1. ordered In0.4Ga0.6As (C2, #5), (100) slab, 9.2 Å film: DFT-PBE calculated bandgap 0.70 eV; vs lab value: In0.4Ga0.6As (alloy, F-43m): band gap = 0.9 eV (polycrystal, direct, n-type, extrapolated to 0 K, optical absorption)
2. ordered Mg0.75Zn0.25O (Pm-3m, #221): GW (G0W0 from PBE) calculated bandgap 4.46 eV
3. ordered W0.5Mo0.5S2 (Pm, #6): GLLB-SC calculated bandgap 1.27 eV; vs lab value: W0.5Mo0.5S2 (alloy, P63/mmc): band gap = 1.4 eV (photoluminescence at ambient conditions)
4. ordered Al0.75In0.25As (P-43m, #215): DFT-PBEsol calculated bandgap 1.31 eV
5. Hf3TiAuZn (Cm): WC calculated bandgap 0.00 eV
6. Tl3VSeS3 (R3m, #160): TPSS calculated bandgap 1.57 eV
7. RuCo2NiSi8 (Pmmm, #47): DFT-PBEsol calculated bandgap 0.00 eV
8. MnSbS2Br (C2/m, #12), (010) slab, 5.7 Å film: DFT-PBE (remark: doubtful: the gap is so narrow that the bands may be crossed or inverted) calculated bandgap 0.12 eV
9. Zn2HfGeO6 (R3, #146): PBE0 calculated bandgap 5.72 eV
10. ZrTi4N5 (C2/m), (100) surface, 17.5 Å film: BLYP calculated bandgap 0.00 eV
11. BaAg2S2 (P-3m1, #164): HSE06@PBE calculated bandgap 1.89 eV
12. InI (Cmcm, #63), nanosheet, 2 layers: HSE06@PBE calculated bandgap 2.21 eV
13. TeSe5 (P1, #1): PBE+D3(BJ) calculated bandgap 0.33 eV
14. ordered Sc0.5Ga0.5N (P3m1, #156), (11-20) slab, 8.5 Å film: DFT-PBEsol calculated bandgap 1.82 eV
15. rhombohedral MoS2, nanosheet, 1 layer: DFT (LDA) calculated bandgap 1.87 eV
16. brookite TiO2 (Pbca, #61): optB88-vdW calculated bandgap 2.35 eV; vs lab value: band gap = 3.0 eV (brookite)
17. TaMo4, slab cut parallel to the (0001) plane, about 14 Å thick ({111} on the underlying cubic axes), with Re for the outermost Mo: DFT-PBEsol calculated bandgap 0.00 eV
18. zinc-blende BP, (110) slab, 6.4 Å film: DFT-PBE calculated bandgap 0.63 eV; vs lab value: bulk BP (F-43m): band gap = 2.0 eV (298 K)
19. FeSi-type RuSi (P213, #198), (001) slab, 11.8 Å film: DFT-PBE calculated bandgap 0.00 eV; vs lab value: bulk RuSi (P213): band gap = 0.26 eV (electrical transport)
20. BiSbSeTe2 (P21/m, #11), nanosheet, 2 layers: DFT-PBE calculated bandgap 0.44 eV
21. AlSb (Cmcm, #63), (100) slab, 8.2 Å film: DFT-r2SCAN calculated bandgap 0.00 eV; vs lab value: bulk AlSb (phase not stated): band gap = 1.6 eV (indirect, conduction minimum at X)
22. Au3In (Fmmm, #69): DFT (LDA) calculated bandgap 0.00 eV
23. ordered Hf0.5Ti0.5Si2 (P2/c, #13), (001) slab, 12.2 Å film: DFT-PBE calculated bandgap 0.00 eV
24. Ba3SrTaNbO9 (P3m1, #156): HSE06@PBE calculated bandgap 5.01 eV